Simulation summary

LDA run on ScGa3C3 (#187) finished: lowest optical phonon frequency at Γ (imaginary shown as negative) = 54.04 cm-1
PET-OMat-S (machine-learned potential) run on NaLuO2 (#141), biaxially strained by +2.25% in the (001) plane, cell otherwise fixed finished: energy relative to the unstrained structure = 12.00 meV per atom, avg. in-plane stress (+ = tension) = 6.240 GPa
PBEsol run on ZrTiSi2 (#26), biaxially strained by +2.4% in the (001) plane, cell otherwise fixed finished: D(E) averaged from about 0.2 eV below to about 0.2 eV above E_F = 0.310 states/eV per atom, energy relative to the unstrained structure = 19.53 meV per atom, avg. in-plane stress (+ = tension) = 7.860 GPa
revPBE+SOC run on WMoS4, free-standing 2D crystal, in-plane uniaxial ε = +0.75%, ⊥ shortest lattice translation finished: E_vac − E_CBM = 4.13 eV
PBE run on diamond cubic Si (Fd-3m) finished: average volume per atom = 20.4 Å³ per atom [experimental value: volume = 20.02 Å³/atom (300 K, diffraction)]
PBE run on Pb4SiGe3 (#6) finished: D(E) averaged from about 0.2 eV below to about 0.2 eV above E_F = 0.366 states/eV per atom
HSE03 run on 1T-HfSe2 (#164) finished: calculated bandgap energy = 0.74 eV [experimental value: band gap = 1.1 eV]
Tersoff (force field) run on 4H-SiC (P63mc) finished: ΔE (vs. R3m phase) = 0.00 meV per atom
PET-MAD-S 1.6 (machine-learned potential) run on Sc4InN5 (#166), (0001) biaxial strain, ε = -3% finished: average volume per atom = 11.0 Å³ per atom
PBEsol run on HfSn3S8, free-standing 2D crystal finished: hole eff. mass (directional harmonic avg.) = 0.341 m₀
LAK run on SiO2 (#5) finished: calculated bandgap energy = 6.21 eV [experimental value: SiO2 (quartz, P3121): band gap = 9.0 eV (approximate)]
r2SCAN run on LaAlO3 (#74), biaxially strained by +3.6% in the (001) plane, cell otherwise fixed (remark: doubtful) finished: hole eff. mass (directional harmonic avg.) = 1.715 m₀